Simulation summary

Q: What does GGA-PBEsol give for half-Heusler PdMgSb (space group F-43m, cubic)?
A: The volume is 21 Å³ per atom.

Task: estimate the r2SCAN+rVV10 result for trigonal HfMg2C2 (space group P-3m1, trigonal).
Answer: volume 13 Å³ per atom

Q: What does r2SCAN+rVV10 give for orthorhombic MgSr2P2 (space group Cmc21, orthorhombic)?
A: The volume is 27 Å³ per atom.

Q: What does r²SCAN give for BaTaNbO6 (space group Pmc21)?
A: The volume is 14 Å³ per atom.

Task: estimate the r2SCAN+rVV10 result for orthorhombic Al3AsSe3 (space group Amm2, orthorhombic).
Answer: volume 24 Å³ per atom

Q: What does r²SCAN give for rhombohedral TlLi6Te (space group R-3m, rhombohedral)?
A: The volume is 19 Å³ per atom.

Task: estimate the r²SCAN result for monoclinic CrCs3N3 (space group C2/m, monoclinic).
Answer: volume 24 Å³ per atom

Task: estimate the r2SCAN+rVV10 result for orthorhombic LuB3O6 (space group Ibam, orthorhombic).
Answer: volume 9 Å³ per atom

Task: estimate the r2SCAN+D4 result for rhombohedral Cd2LiBrCl4 (space group R3m, rhombohedral).
Answer: volume 25 Å³ per atom

Q: What does r²SCAN give for gamma2′-CdAu?
A: The volume is 19 Å³ per atom.
Measurements on it find a volume of 18.27 Å³/atom (diffraction).

Task: estimate the r2SCAN+rVV10 result for hexagonal HgCa2N (space group P63/mmc, hexagonal).
Answer: volume 21 Å³ per atom

Task: estimate the r²SCAN result for monoclinic CuGe2P3 (space group Cc, monoclinic).
Answer: volume 19 Å³ per atom